[PBEsol] rhombohedral BiFeO3 (R3c), -0.5% uniaxial strain along [0001]: lowest q = 0 optical phonon frequency ν_opt (minus sign if imaginary) = 90.32 cm-1
[PBEsol] Ti8MgCd3 (No. 12) (remark: doubtful: the average over energy may be far from the value at the Fermi level itself, and can even change the other way): average DOS within approximately ±0.4 eV of the Fermi level = 0.767 states/eV per atom
[PBEsol] indium monochloride (No. 194) (remark: without LO-TO splitting): top zone-centre optical mode = 93 cm-1
[WC] In3Al2P4Sb (No. 160): calculated smallest direct gap = 0.299 eV
[PBEsol] MgHgZn2S4 (No. 115): bulk modulus K = 68 GPa
[r²SCAN+D3(BJ)] Sr2ScNbO6 (No. 12): mean high-frequency relative permittivity = 4.510, isotropically averaged refractive index n(λ → ∞) = 2.124
[r2SCAN] LaLuH4 (No. 123), 1 + 1 superlattice: calculated band gap = 0.00 eV
[HSE06] tetragonal perovskite lead titanium oxide, -1% uniaxial strain along [100]: calculated band gap = 3.06 eV
[r2SCAN] CsCl-type KH (Pm-3m), +1.2% biaxial strain in the (001) plane: static relative permittivity = 10.7
[BLYP] lead zirconium oxide (No. 11), at 8 GPa: mean atomic volume = 14.0 Å^3/atom; vs experimental value: PbZrO3 (Pbam) at ambient pressure: volume 14.27 Å³/atom (100 K, diffraction)
[r²SCAN+D3(BJ)-ATM+SOC] Rh2CuAl3 (No. 156): mean atomic volume = 13.9 Å^3/atom
[HSE06] VGaF6 (No. 148): maximum site-projected spin moment = 1.666 Bohr magnetons
[PET-OMat-S (machine-learned potential)] chalcopyrite CuBS2: mean atomic volume = 14.2 Å^3/atom
[PBEsol] Ti4MoWAl6 (No. 12): average DOS within approximately ±0.4 eV of the Fermi level = 0.610 states/eV per atom
[PET-OMat-S (machine-learned potential)] Y2Pt2Au (No. 71): mean atomic volume = 21.5 Å^3/atom
[PBEsol] Cs2TeF4Cl2 (I4/mmm): mean atomic volume = 30.4 Å^3/atom
[LDA] indium antimony telluride (No. 71), at 0.5 GPa: lowest q = 0 optical phonon frequency ν_opt (minus sign if imaginary) = 50.15 cm-1
[GFN1-xTB (tight binding)] Ni3PtSi8 (Pm-3m): maximum phonon frequency at Γ (simulation cell) = 260.5 cm-1
[mTASK] Mg2ZnAs2 (P3m1): calculated smallest direct gap = 1.963 eV
[r²SCAN-L] TaSi (No. 62): average DOS within approximately ±0.2 eV of the Fermi level = 0.506 states/eV per atom
[r2SCAN] MgCd2Zn3O6 (P3m1): average electron effective mass = 0.18 m₀
[GFN1-xTB (tight binding)] GaAl5PAs5 (P3m1) (remark: without LO-TO splitting): top zone-centre optical mode = 416 cm-1
[PBEsol] CsRbNa2Zr2O6 (No. 38) (remark: doubtful): hole effective mass (harmonic mean over directions) = 1.734 m₀
[HSE06] Ba2PoTe (P4/mmm): mean atomic volume = 45.0 Å^3/atom